Computed values

Within MACE-MPA-0 (machine-learned potential), Hf5ScMn2Ru4 (I4/mmm) is found to have a volume of 16.6 Å³/atom.
W6Mo (Fmmm) was studied in r²SCAN, where its volume equals 15.9 Å³/atom.
Within MACE-MPA-0 (machine-learned potential), Sc4AsPSb2 (P4/mmm) is found to have a volume of 22.8 Å³/atom.
Sr2Sb (I4/mmm) was studied in GGA-PBEsol, where its volume equals 36.0 Å³/atom. Experiment gives it a volume of 36.29 Å³/atom (diffraction).
Within rVV10, Sb2Te5 (C2/m) is found to have a volume of 37.0 Å³/atom.
Ca8RhAg2 (C2/m) was studied in PET-OMat-S (machine-learned potential), where its volume equals 31.1 Å³/atom.
Within GGA-PBEsol, CsNaZnS2 (C2/c) is found to have a volume of 25.7 Å³/atom.
Within r²SCAN, ScRhCoSi2 (I-4m2) is found to have a volume of 14.5 Å³/atom.
Within r²SCAN, Zr10ZnCdPb6 (P-31m) is found to have a volume of 22.4 Å³/atom.
Within rev-vdW-DF2, Sc3BiSe4TeS (Cm) is found to have a volume of 25.7 Å³/atom.
Within GGA-PBEsol, PuOsB4 (Cmmm) (remark: not the ground state) is found to have a volume of 10.0 Å³/atom.
Cu8SnGe (P422) was studied in GGA-PBEsol, where its volume equals 13.8 Å³/atom.
La8Te3S9 (C2) was studied in PET-OMat-S+D3(BJ) (machine-learned potential), where its volume equals 32.1 Å³/atom.
NbMo2Pt (Ama2) was studied in GGA-PBEsol, where its volume equals 15.8 Å³/atom.
Within HSE06+D3, NbS2H (R3m) is found to have a volume of 14.8 Å³/atom.
BaPtGaPbGe (Aem2) was studied in HSE12s, where its volume equals 24.3 Å³/atom.